First-principles data

| Compound | Symmetry | Case | expt. | Functional | Theoretical bandgap [eV] |
|---|---|---|---|---|---|
| C2 N4 Pb1 Sn1 | #26 | - | - | HSE06 | 2.16 |
| RbGeI3 (rubidium germanium iodide) | #161 | - | - | HSE06 | 1.82 |
| K2PbO3 (potassium plumbate) | #36 | - | - | DD-r²SCANH with spin-orbit coupling | 4.00 |
| Cd1 Rb1 Sb1 | #129 | - | - | r²SCAN+rVV10 | 0.00 |
| Cu1 Na1 Se3 Zr1 | #63 | - | Cu1 Na1 Se3 Zr1 (Pnma): band gap = 1.0 eV (powder, diffuse reflectance) | HSE06 | 0.95 |
| Au1 Te1 Tl1 | #198 | - | - | r2SCAN | 0.83 |
| As1 Hg1 S3 | #2 | - | - | HSE06 | 2.31 |
| Ba1 Na4 Sb2 | #166 | - | - | HSE06 | 1.38 |
| Sr(NH2)2 | I41/amd | - | - | r2SCAN | 2.79 |
| YOBr (yttrium oxybromide) | #129 | - | - | vdW-DF3-opt2 | 4.24 |
| orthorhombic BiBO | - | - | BiB3O6 (C2): band gap = 4.55 eV (single crystal) | r2SCAN | 4.51 |
| Bi1 Li1 Te2 | #166 | - | - | HSE06 | 1.59 |
| AcN (actinium nitride) | #225 | start: HSE06 | - | GW (G₀W₀@HSE06) | 0.82 |
| Sr(IO3)2 | Fdd2 | - | - | G0W0 with spin-orbit coupling | 6.33 |
| Ga1 N4 P1 Ra2 | #82 | - | - | HSE06 | 3.67 |
| Hg1 K1 Pb1 | #194 | - | - | r2SCAN | 0.00 |